Experimentally, FeF2 (amorphous) has a saturation moment per atom of 1.3 μB (film, approximate; saturated at high field, below 21 K, magnetization). Experimentally, FeF2 (rutile, P42/mnm) has an ordered moment of 3.93 μB (single crystal, for Fe, high-energy nonresonant magnetic x-ray diffraction). Within r2SCAN+rVV10, FeF2 (iron difluoride) (P-3m1) is found to have a maximum local magnetic moment of 3.45 μB and a saturation magnetization of 0.00 T. Within r2SCAN, Li2Y3CuSn3 (Amm2) is found to have a shear modulus G of 43.7 GPa and a Young's modulus of 106 GPa. Within HSE06, NaBeAs (P63/mmc) is found to have a calculated E_gap of 2.00 eV. TlNi2S2 (I4/mmm) was studied in r2SCAN+rVV10, where its maximum local magnetic moment equals 0.47 μB, its saturation magnetization equals 0.00 T, its absolute DOS spin polarization at EF equals 0.0 % and its energy of the lowest non-ferromagnetic order relative to the ferromagnetic state equals -5 meV per magnetic atom. CrNbF6 (P-1) was studied in r2SCAN+U (remark: the magnetic order is undecided), where its net spin moment equals 0.00 μB per atom. Within r2SCAN, PaNiGa (F-43m) is found to have a density of 10.17 g/cm3, an energy relative to the most stable decomposition products of 53 meV per atom and a cohesive energy of 5.10 eV/atom. Th4Sb3 (I-43d) was studied in r2SCAN+rVV10, where its maximum local magnetic moment equals 0.23 μB, its saturation magnetization equals 0.10 T, its absolute DOS spin polarization at EF equals 33 % and its energy of the lowest non-ferromagnetic order relative to the ferromagnetic state equals 10 meV per magnetic atom. Mn4NF5 (P1) was studied in a learned potential, where its E(lowest other structure from search) − E(this crystal) after MLIP-only relaxation of both equals -70 meV per atom. Np2O2Te (I4/mmm) was studied in PBE, where its density equals 10.74 g/cm3, its energy relative to the most stable decomposition products equals -67 meV per atom, its cohesive energy equals 6.03 eV/atom and its Fermi-level density of states equals 2.01 per eV per atom. Within r2SCAN, KScBr4 (P21/c) is found to have a ΔEf of -1.94 eV/atom. Mn3RhPt4 (I4/mmm) was studied in r2SCAN, where its volume equals 14.6 A^3/atom. Within PBE, AgLuS2 (I41md) is found to have a volume of 21.4 A^3/atom.